compound  symmetry  theory  remark  result  expt.
CaGa4O7  C2/c  r2SCAN  -  volume 13.5 Å³/atom  volume 13.36 Å³/atom (diffraction)
Ni6InTe2  I4mm  r2SCAN  -  density 8.81 g/cm³; energy above competing phases 38 meV/atom; cohesive energy 3.99 eV/atom; states at Fermi level 0.53 per eV per atom  -
Fm-3m LiI(110) on Immm CsS(011), fit 3  -  r2SCAN+rVV10 with HSE06 band edges  -  valence offset (film less substrate) -2.52 eV; conduction offset (film less substrate) -0.257 eV  -
Sc3Si5 on BeTe(110)  -  r2SCAN with HSE06 band edges  this method failed a lab check: a barrier's change between two contacts on one III–V crystal; this method failed a lab check: a barrier's change between two nitrides or other such compounds on Si or Ge  electron barrier 1.30 eV; hole barrier 1.10 eV  -
hexagonal neodymium(0001) deposited on rhombohedral RbErO2(0001)  -  r2SCAN+rVV10  -  shortest distance across 4.32 Å; interface dipole 1.77 eV  -
rhombohedral thallium(I) oxide (0001)/hexagonal molybdenum ditelluride (0001)  -  r2SCAN+rVV10 with HSE06 band edges  -  valence offset (film less substrate) -0.107 eV; conduction offset (film less substrate) -0.352 eV  -
yttrium arsenide contact on Cd2SeTe(001)  -  r2SCAN  -  interface energy -0.286 J/m²  -
P42/mnm TaO2(100) on C2/c Ba2ZnO3(001), fit 2  -  r2SCAN+rVV10  this method failed a lab check: work of separation  work of separation 1.81 J/m²  -
Pm-3m LaCd(110) on Pm-3m BaZrO3(100), fit 2  -  r2SCAN+rVV10  -  shortest distance across 2.58 Å; interface dipole 1.33 eV  -
P4/nmm NdOCl(001) on Pm-3m BaSnO3(100)  -  r2SCAN+rVV10  -  work of separation 0.623 J/m²; shortest distance across 2.69 Å; interface dipole -0.880 eV  -
fluorite thorium dioxide (111)/rhombohedral aluminum carbide (0001)  -  r2SCAN+rVV10 with HSE06 band edges  -  valence offset (film less substrate) -2.99 eV; conduction offset (film less substrate) 0.900 eV  -
L21 Ni2HfAl  -  r2SCAN  -  formation energy -0.64 eV/atom  formation enthalpy -232.8 kJ/mol, or -0.6032 eV/atom (high-temperature direct synthesis calorimetry)
CaAl2O4 (calcium aluminum oxide)  #11  r2SCAN  -  smallest cell that fits Si(111) within 2% 141 Å²; strain at the best simple match to Si(111) 5.4 %  -
cubic AuZn(100) deposited on zircon-type hafnium silicate (110), lattice match 2  -  r2SCAN+rVV10  -  shortest distance across 1.98 Å; interface dipole -0.375 eV  -
hexagonal copper(I) iodide (11-20)/cubic strontium selenide (100)  -  r2SCAN+rVV10 with HSE06 band edges  -  valence offset (film less substrate) 0.626 eV; conduction offset (film less substrate) 0.280 eV  -
Os(0001) on TaN-ended TaN(10−11) (tungsten carbide structure)  -  r2SCAN+rVV10  -  work of separation 3.98 J/m²; work of adhesion (at most twice the metal's surface energy) 3.98 J/m²; contact angle 84.7 degrees; spacing 2.13 Å  -